| crystal | symmetry | case | measured | method | remark | result |
|---|---|---|---|---|---|---|
| monoclinic Nb₆AsP₅ | C2 | uniaxially strained by +3% along [100] | - | CHGNet 0.3.0 (machine-learned potential) | - | energy relative to the unstrained cell 4.851 meV/atom; uniaxial stress, positive in tension 3.125 GPa |
| W2MoGe2Si4 | Cm | - | - | PET-OMAD-S (machine-learned potential) | - | shear modulus (Hill average) 153.5 GPa; Young's modulus (Hill average) 366.7 GPa |
| triclinic Sn₂Si₇C | P1 | (001) in-plane biaxial strain of -2.4% | - | r2SCAN | - | energy relative to the unstrained cell 13.56 meV/atom; mean in-plane stress, positive in tension -4.502 GPa |
| monoclinic TiMo₇ | P2/m | +1.8% shear, axes [100] and [010] | - | PBE | - | mean distance to the nearest neighbour 2.717 Å; shortest distance from Mo to its first shell of neighbours 2.713 Å; longest distance from Mo to its first shell of neighbours 2.756 Å |
| hexagonal palladium monoselenide | P6₃/mmc | - | - | PET-MAD-S 1.6 (machine-learned potential) | without LO-TO splitting | highest zone-center phonon 167 cm⁻¹ |
| trigonal Al₃PAsSb | P3m1 | uniaxially strained by +2% along [112̄0] | - | PET-OMAD-S+D3(BJ) (machine-learned potential) | without LO-TO splitting | highest zone-center phonon 429 cm⁻¹ |
| hexagonal NbPb₂ | P6₂22 | - | - | PBE | - | lattice constant a 5.660 Å; lattice constant c 7.688 Å; density 11.85 g/cm³; mean distance to the nearest neighbour 3.027 Å |
| monoclinic Ga₅As₄Sb | Cm | - | - | PBEsol | - | mean distance to the nearest neighbour 2.479 Å; lattice constant a 13.54 Å; lattice constant b 4.088 Å; lattice constant c 10.00 Å; β of the conventional cell 119.5 °; mean distance from the Ga site to its 4 nearest neighbours 2.502 Å |
| cubic Hf₃NbO₈ | Pm3̄m | pressurized to 3 GPa | - | SCAN | doubtful: the average over energy may be far from the value at the Fermi level itself, and can even change the other way | density of states within about 0.4 eV of the Fermi level 0.329 states/eV per atom |
| rhombohedral W₄C₃ | R3̄m | - | - | PBE | doubtful: it includes the strain energy of another functional's geometry | formation energy 0.1 eV per atom |
| hexagonal tungsten(IV) sulfide | P6₃/mmc | fixed WSe₂ cell | WS2 (P63/mmc): highest zone-centre phonon 438 cm⁻¹ (at 300 K, by infrared reflectance, on a pressed pellet) | rVV10 | without LO-TO splitting | highest zone-center phonon 389 cm⁻¹ |
| trigonal PbSi₅C₃Ge₃ | P3m1 | - | - | rev-vdW-DF2 | - | density of states within about 0.4 eV of the Fermi level 0.270 states/eV per atom |
| cubic Sr₂TiNbO₆ | Fm3̄m | uniaxially strained by +1.5% along [110] | - | PET-MAD-S 1.6 (machine-learned potential) | - | volume 13 Å³ per atom |
| cubic Mg₂Sb | Fm3̄m | - | - | PBEsol | - | volume 27 Å³ per atom |
| hexagonal WMoSe₂Te₂ | P6̄m2 | (0001) in-plane biaxial strain of -0.75% | - | SevenNet-0+D3(BJ) (machine-learned potential) | - | volume 22 Å³ per atom |
| Ga2AlN3 | P63mc | - | - | RPBE+D3 | - | electron effective mass 0.21 electron masses |